| Compound | Symmetry | Theory | Volume [Å³/atom] | experiment |
|---|---|---|---|---|
| Fe$_5$Cr(PO$_4$)$_6$ | #146 | r2SCAN+U | 11.8 | - |
| La$_2$Rh$_4$In$_3$ | #64 | r2SCAN | 20.6 | - |
| CuCd16Sn15As24P8 | P1 | r2SCAN+rVV10 | 26.9 | - |
| Sr$_3$Ni$_2$Ga$_3$ | #12 | r2SCAN | 24.3 | - |
| monoclinic La$_2$NiMnO$_6$ | - | HSE06 | 11.6 | - |
| Ca$_2$Bi$_2$O$_5$ | #11 | HSE06 | 18.3 | - |
| Zr$_2$TaC$_2$ | #12 | r2SCAN | 14.8 | - |
| Cu2AuInBi2 | Cmcm | r2SCAN+rVV10 | 21.6 | - |
| Cs$_2$Te$_2$ | #55 | r2SCAN | 45.9 | - |
| Co$_3$MnO$_8$ | #186 | HSE06 | 9.4 | - |
| cubic ZnS | - | r2SCAN | 19.6 | volume 20.51 Å³/atom (diffraction) |
| InSe | #160 | HSE06+D3 | 28.1 | - |
| rock-salt TaC | - | r2SCAN+rVV10 | 11.1 | volume 11.04 Å³/atom (diffraction) |
| ordered Zr$_{0.5}$Ti$_{2.5}$N$_2$ | #12 | revTPSS | 11.9 | - |
| BiInS$_2$ | #11 | HSE06 | 26.5 | - |
| Mn2RhPb3 | Cmmm | r2SCAN | 22.2 | - |
| Ca$_{32}$Ti$_7$TaN$_{32}$ | #1 | r2SCANh | 15.7 | - |
| BaAgIn$_2$Sn | #107 | r2SCAN | 28.5 | - |
| Co2Ni3 | I4/mmm | r2SCAN | 10.6 | - |
| Ba4ZrTi3O12 | R3m | HSE06 | 13.4 | - |
| olivine-type BeAl$_2$O$_4$ | - | r2SCAN+U | 8.1 | volume 8.12 Å³/atom (298 K, diffraction) |
| BiBO3 | P21/c | r2SCAN | 13.1 | volume 13.07 Å³/atom (diffraction) |
| ordered Zr$_{0.25}$Ti$_{0.75}$O$_2$ | #65 | r2SCAN+U | 11.0 | - |
| La$_3$HfBi$_5$ | #193 | r2SCAN | 30.7 | volume 29.77 Å³/atom (293 K, diffraction) |